Calculated properties

formula; symmetry; case; method; remark; calculated smallest direct gap [eV]; expt.
Bi3SbSeTe5; Cm; -1% biaxial strain in the (100) plane; PBE+D3(BJ); -; 0.193; -
PdBa₂H₆; Cmce; -; HSE06@PBE; -; 2.251; -
W3MoS8; Pmm2; -; HSE06@PBE; -; 1.967; Mo0.25W0.75S2 (alloy, P63/mmc): band gap 2.27 eV (1 layer, 300 K, scanning tunnelling spectroscopy)
AlB₂N₃; Imm2; shear strain of +2.25% between the [010] and [001] directions; HSE06@PBE; -; 4.726; -
Ti₂ZrSr₃O₉; P4/mmm; +3% (001) biaxial strain, out-of-plane dimension fixed; DFT-PBE; -; 2.028; -
ZnHfF6; Fm-3m; -2.4% biaxial strain in the (110) plane; DFT-PBE; -; 6.695; -
3C-SiC; -; -; GFN1-xTB (tight binding); -; 3.830; smallest direct gap 6.0 eV (cubic, 300 K)
CsAsF₆; R3̄; with the lattice vectors of RbAsF₆; DFT-HSE06; -; 8.063; -
Ti₄LaCa₂NaO₁₂; P4̄2m; biaxially strained by +0.8% in the (100) plane; HSE06+D3(BJ)-ATM; -; 3.318; -
Ti₂ZrPb₃O₉; Pmm2; biaxially strained by +1% in the (001) plane; DFT-HSE06; -; 3.625; -
Sb₂STe₂; R3m; at 3 GPa; HSEsol; doubtful: the step to a band edge, which was taken from another method's bands, may not hold here; 0.375; -
Al₃GaN₄; P4̄3m; biaxially strained by -3% in the (001) plane; HSE06@PBE; -; 4.527; Al0.75Ga0.25N (alloy, wurtzite, P63mc): band gap 5.25 eV (film, 300 K, deep-UV photoluminescence)
SrZn2PAs; P4mm; -; HSE03; -; 0.884; -
PtSSe; P3m1; -; PBE+D3(BJ); doubtful: the gap is so narrow that the bands may be crossed or inverted; 0.663; -
HfSSe; P3m1; +1.5% uniaxial strain along [1-100]; GW (G0W0@PBE); -; 2.390; -
BeSO4; I-4; -; HSE06+D3(BJ); -; 9.210; -
ZnSiN₂; R3m; biaxially strained by +1.6% in the (0001) plane; HSE06@PBE; -; 2.029; -
MoSTe; R3m; biaxially strained by +2.4% in the (0001) plane; GLLB-SC; -; 1.378; -
Ag₂S; Cmcm; -; DFT-HSE06; -; 2.165; Ag2S (P21/c): band gap 0.9 eV (300 K)
SnHfSe₄; P3̄m1; -; DFT-HSE06; -; 1.659; -
TaScO₄; P4̄m2; -; LDA (VWN); -; 2.988; -
Mo2SSe3; P-6m2; -1.5% biaxial strain in the (0001) plane; GFN1-xTB (tight binding); doubtful: it relaxed to a cell whose proportions differ from the given one's by over 8%; 0.565; -
Cd₂ScKF₈; Cm; -; DFT-r2SCAN; -; 4.266; -
LuOF; R3̄m; -; DFT-r2SCAN; -; 4.173; -
Sc₃GaO₆; R3; biaxially strained by +1% in the (0001) plane; WC; -; 4.289; -
ferroelectric NbLiO₃; R3c; [11̄00] axis strained uniaxially by +1%; HSE06@PBE; -; 5.435; unstrained NbLiO3 (R3c): smallest direct gap 3.8 eV (single crystal, optical absorption)
Sn₂HfBa₃O₉; P4/mmm; biaxially strained by -3% in the (001) plane; HSE06@PBE; -; 3.794; -
cubic perovskite SnCsBr₃; -; -; DFT-PBE; -; 0.679; -
GaInPAs; P3m1; [0001] axis strained uniaxially by +2.25%; HSE06@PBE; -; 0.877; -
HfO₂; P4₂/nmc; at 8 GPa; GW (G0W0@PBE); -; 6.363; HfO2 (monoclinic, P21/c) at ambient pressure: smallest direct gap 5.61 eV (powder, 300 K, diffuse reflectance)
Zn₃Mg₂O₅; I4̄m2; [001] axis strained uniaxially by -1.5%; DFT-PBEsol; -; 1.365; Zn0.6Mg0.4O (alloy, wurtzite, P63mc): optical gap 4.35 eV (film, 298 K, direct-gap plot, excitonic edge, barrier layer, optical transmittance)
ScRhLi₂O₄; P3̄m1; with the lattice vectors of Li₂RhAlO₄; GW (G0W0@PBE); -; 2.571; -